Simulation summary

Fe3P (triiron phosphide) (space group I-4) | r2SCAN+rVV10 | elastic tensor component C33 295 GPa | elastic tensor component C44 87.6 GPa | elastic tensor component C66 114 GPa
SrIn2As2 (space group P63/mmc) | HSE | elastic tensor component C33 93.8 GPa | elastic tensor component C44 30.9 GPa | elastic tensor component C66 34.7 GPa
half-Heusler ZrCoSb | optB86b-vdW | elastic tensor component C33 279 GPa | elastic tensor component C44 68.6 GPa | elastic tensor component C66 68.6 GPa
BaMn2P2 (space group I4/mmm) | SCAN | elastic tensor component C33 93.4 GPa | elastic tensor component C44 29.5 GPa | elastic tensor component C66 42.1 GPa
body-centered cubic wolfram | r2SCAN0 | elastic tensor component C33 620 GPa | elastic tensor component C44 189 GPa | elastic tensor component C66 189 GPa [lab value: C44 = 151 GPa (bcc, single crystal, 298 K)]
Ti2InC (space group P63/mmc) | rVV10 | elastic tensor component C33 242 GPa | elastic tensor component C44 84.1 GPa | elastic tensor component C66 106 GPa
RbTiO(PO4) (RTP) (space group Pna21) | PBE0 | elastic tensor component C33 165 GPa | elastic tensor component C44 57.0 GPa | elastic tensor component C66 48.4 GPa
AuIn2 (space group Fm-3m) | BEEF-vdW | elastic tensor component C33 59.3 GPa | elastic tensor component C44 15.1 GPa | elastic tensor component C66 15.1 GPa
xenotime holmium(III) phosphate | vdW-DF2 | elastic tensor component C33 340 GPa | elastic tensor component C44 71.8 GPa | elastic tensor component C66 19.2 GPa
indium orthovanadate-III | optB86b-vdW | elastic tensor component C33 141 GPa | elastic tensor component C44 44.0 GPa | elastic tensor component C66 33.8 GPa
Cr3Si (space group Pm-3n) | OFR2 | elastic tensor component C33 527 GPa | elastic tensor component C44 154 GPa | elastic tensor component C66 154 GPa [lab value: C44 = 128.7 GPa (single crystal, ultrasonic wave speeds)]
gamma-Ni31Si12 | r²SCAN | elastic tensor component C33 333 GPa | elastic tensor component C44 65.8 GPa | elastic tensor component C66 78.8 GPa
TmZn (space group Pm-3m) | BLYP | elastic tensor component C33 86.0 GPa | elastic tensor component C44 36.6 GPa | elastic tensor component C66 36.6 GPa [lab value: C44 = 52.2 GPa (300 K)]
YAG (yttrium aluminium garnet) (space group Ia-3d) | HSE06+D3 | elastic tensor component C33 351 GPa | elastic tensor component C44 118 GPa | elastic tensor component C66 118 GPa [lab value: C44 = 115 GPa (cubic)]
cadmium selenochromite spinel | revTPSS | elastic tensor component C33 91.8 GPa | elastic tensor component C44 33.1 GPa | elastic tensor component C66 33.1 GPa
TmPO4 (thulium(III) phosphate) (space group I41/amd) | revPBE+D3 | elastic tensor component C33 366 GPa | elastic tensor component C44 81.7 GPa | elastic tensor component C66 20.1 GPa [lab value: C44 = 67 GPa (zircon, earlier measurement), C66 = 16 GPa (zircon, earlier measurement)]